Simulation summary

As measured, unstrained BN (P-6m2) has an optical gap of 6.04 eV (deep-UV cryogenic micro-photoluminescence of the exciton). GFN1-xTB (tight binding) gives boron nitride (space group P-6m2) (+1.5% uniaxial strain along [11-20]) a computed energy gap of 3.93 eV. RPBE+D3 gives KLaSn$_{2}$O$_{6}$ (space group P4/mmm) (+2.4% biaxial strain in the (001) plane) a computed energy gap of 0.87 eV. GGA-PBE predicts that Ti3GeO8 (space group Cm) has a computed energy gap of 2.71 eV. GGA-PBE predicts that HfWO$_{5}$ (space group Pm) (-2% biaxial strain in the (001) plane) has a computed energy gap of 0.59 eV. WC gives TaNbO5 (space group I4mm) (at 8 GPa) a computed energy gap of 1.28 eV. GW (G0W0@PBE) gives Li$_{2}$TaVO$_{6}$ (space group R3) (on the lattice of Li2TaNbO6) a computed energy gap of 4.12 eV. HSE predicts that AlBNAs (space group R3m) has a computed energy gap of 0.98 eV. PW91 gives ordered Ge$_{0.375}$Si$_{0.625}$ (space group P3m1) a computed energy gap of 0.29 eV. r²SCAN predicts that ordered Sn$_{0.1}$Ge$_{0.7}$Si$_{0.2}$ (space group R3m) (+2.25% biaxial strain in the (0001) plane) has a computed energy gap of 0.00 eV. LDA gives Ge$_{4}$S$_{2}$SeTe (space group Pm) (+2% biaxial strain in the (001) plane) a computed energy gap of 0.44 eV. PBE0+D3(BJ)-ATM predicts that KMgScN2 (space group P-4m2) (+2.4% uniaxial strain along [001]) has a computed energy gap of 3.11 eV. LDA gives PbHg$_{2}$I$_{6}$ (space group R3m) a computed energy gap of 1.15 eV. Experimentally, ZrRuAs (P-62m) has a band gap of 0 eV (a metal, no gap). GGA-PBEsol predicts that ZrRuAs (space group P-62m) has a computed energy gap of 0.00 eV. r²SCAN gives In$_{6}$PNAs$_{2}$Sb$_{2}$ (space group Cm) (+1.2% shear strain between [100] and [010]) a computed energy gap of 0.00 eV. PBE0@PBE gives SnGe$_{2}$O$_{6}$ (space group C2) (-2% biaxial strain in the (010) plane) a computed energy gap of 5.00 eV. HSE06@PBE predicts that SnGe3SSe3 (space group Pm) (+3% uniaxial strain along [001]) has a computed energy gap of 0.89 eV. HSE predicts that ordered W$_{0.25}$Mo$_{0.75}$O$_{3}$ (space group Pm) (+2% uniaxial strain along [100], other dimensions held) has a computed energy gap of 2.99 eV. GGA-PBEsol gives CaCdCo4O8 (space group F-43m) a computed energy gap of 0.55 eV. GLLB-SC gives InGa$_{2}$P$_{3}$ (space group P3m1) a computed energy gap of 1.88 eV. GGA-PBE predicts that iron monostannide (space group P6/mmm) (on the lattice of FeGe) has a computed energy gap of 0.00 eV. When Si0.5Ge0.5 (alloy, amorphous) is measured, the optical gap is 1.43 eV (film, hydrogenated a-Si,Ge:H, about 50 at.% Ge, magnetron sputtered, Tauc plot). PBE0 predicts that ordered Si$_{0.5}$Ge$_{0.5}$ (space group Pnma) (+3% uniaxial strain along [010], other dimensions held) has a computed energy gap of 1.22 eV. GGA-PBEsol gives PtNi$_{3}$Ge$_{2}$Si$_{2}$ (space group Pm) a computed energy gap of 0.00 eV. In experiments on Al (Fm-3m) at ambient pressure, the band gap is 0 eV (a metal, no gap). LDA predicts that dhcp Al (space group P63/mmc) (at 1.5 GPa) has a computed energy gap of 0.00 eV. GGA-PBEsol predicts that SrCaAsBr (space group P4/mmm) has a computed energy gap of 0.00 eV.